Computed values

r²SCAN predicts that MnNNi2Zn (space group P4/mmm) has an energy of formation of -0.3 eV/atom. r2SCAN+rVV10 gives Cs4Os2OCl10 (space group Pbca) an energy of formation of -1.6 eV/atom. r2SCAN+rVV10 gives Cl5LiRb2Sr (space group Cmc2_1) an energy of formation of -2.4 eV/atom. r²SCAN gives GaNi3Sn4Y2 (space group P-4m2) an energy of formation of -0.5 eV/atom. r²SCAN gives CaPtSc (space group Pnma) an energy of formation of -0.9 eV/atom. r2SCAN+U predicts that F6MnRbSc (space group P312) has an energy of formation of -3.6 eV/atom. r2SCAN+rVV10 gives CsRbAu2ZrTe4 (space group P2) an energy of formation of -0.9 eV/atom. r²SCAN gives LuCuOS (space group P4/nmm) an energy of formation of -2.2 eV/atom. r2SCAN+U predicts that CuH6N2O6V2 (space group P2/c) has an energy of formation of -1.3 eV/atom. r²SCAN gives Cu2Fe3O8Se2Sr4 (space group I4/mmm) an energy of formation of -2.0 eV/atom. r²SCAN predicts that BMg8Pt4 (space group Fd-3m) has an energy of formation of -0.7 eV/atom. r²SCAN predicts that CsF6InMg (space group Imma) has an energy of formation of -3.3 eV/atom. r²SCAN gives CaIr8Y3 (space group R3m) an energy of formation of -0.8 eV/atom. r2SCAN+rVV10 predicts that Ba5Bi2Ge (space group Pnma) has an energy of formation of -1.0 eV/atom. r²SCAN predicts that Ag2NbO6P (space group C2/m) has an energy of formation of -1.9 eV/atom. r²SCAN predicts that Cs2V2O6·H2O (space group Pbcm) has an energy of formation of -2.2 eV/atom. r²SCAN gives Y4CoSn8 (space group Pmm2) an energy of formation of -0.6 eV/atom. r2SCAN+rVV10 gives Bi2LaY (space group R-3m) an energy of formation of -1.2 eV/atom. r²SCAN predicts that CCa2Co (space group I-42d) has an energy of formation of 0.0 eV/atom. r²SCAN gives Hf2NbGe2 (space group P4/mbm) an energy of formation of -0.7 eV/atom. r²SCAN gives Ag2ZnF8 (space group P4/mcc) an energy of formation of -1.5 eV/atom. r²SCAN gives LaNi3Cu2 (space group Cmmm) an energy of formation of -0.2 eV/atom. When LaNi3Cu2 (P6/mmm) is measured, the formation enthalpy is -128.3 kJ/mol, or -0.2216 eV/atom (298 K). r²SCAN predicts that HfO2 (space group Pmn21) has an energy of formation of -3.8 eV/atom. Experimentally, HfO2 (P21/c) has a formation enthalpy of -1145 kJ/mol (298 K, Barin thermochemical tables). r2SCAN+U gives Ba2FeO6Te (space group I4/mmm) an energy of formation of -2.3 eV/atom.